According to rSCAN, Mg₂Sc₂Ag₃ (space group #166) has an average DOS within approximately ±0.2 eV of the Fermi level of 0.510 states/eV per atom.
At the MS-PBEl level, W₃In (space group #223) shows an average DOS within approximately ±0.2 eV of the Fermi level of 0.428 states/eV per atom.
At the r²SCAN level, yttrium nickel borocarbide (space group #139) shows an average DOS within approximately ±0.2 eV of the Fermi level of 0.494 states/eV per atom, a free-carrier plasma energy averaged over all directions of 4.748 eV, an intraband plasma frequency ωp (E ∥ ab) of 4.879 eV, a c-axis unscreened plasma energy of 4.474 eV, a direction-averaged ρλ of 9.582 10⁻¹⁶ Ω m² and an in-plane ρ0 × λ (⊥ c) of 9.102 10⁻¹⁶ Ω m². Experiment gives it a plasma energy of 4.25 eV (by reflectance and electron energy loss) and a plasma energy of 4.25 eV (reflectance and EELS).
At the GGA-PBEsol level, TaTi₅C₃ (space group #157) shows an average DOS within approximately ±0.2 eV of the Fermi level of 0.888 states/eV per atom, a single-crystal elastic constant C11 of 363.6 GPa, a single-crystal elastic constant C12 of 61.87 GPa, a single-crystal elastic constant C13 of 66.40 GPa, a single-crystal elastic constant C33 of 307.1 GPa and a single-crystal elastic constant C44 of 7.90 GPa.
At the HSE level, ZrNiCuAl (space group #164) shows an average DOS within approximately ±0.2 eV of the Fermi level of 0.406 states/eV per atom, a Voigt–Reuss–Hill shear modulus of 70.48 GPa, a polycrystalline Young's modulus (Hill) of 181.4 GPa, a single-crystal elastic constant C11 of 252.2 GPa, a single-crystal elastic constant C12 of 93.28 GPa and a single-crystal elastic constant C13 of 88.24 GPa.
According to LDA, SrAgIn₂Ge (space group #107) has an average DOS within approximately ±0.2 eV of the Fermi level of 0.242 states/eV per atom.
At the r2SCAN-L level, SrAgGe₃ (space group #107) shows an average DOS within approximately ±0.2 eV of the Fermi level of 0.266 states/eV per atom.
At the optB88-vdW level, ScHfN (space group #156) shows an average DOS within approximately ±0.2 eV of the Fermi level of 0.746 states/eV per atom, a mean Fermi speed of 2.641 10⁵ m/s, a free-carrier plasma energy averaged over all directions of 3.175 eV, an intraband plasma frequency ωp (E ∥ ab) of 3.463 eV, a c-axis unscreened plasma energy of 2.504 eV and a direction-averaged ρλ of 15.66 10⁻¹⁶ Ω m².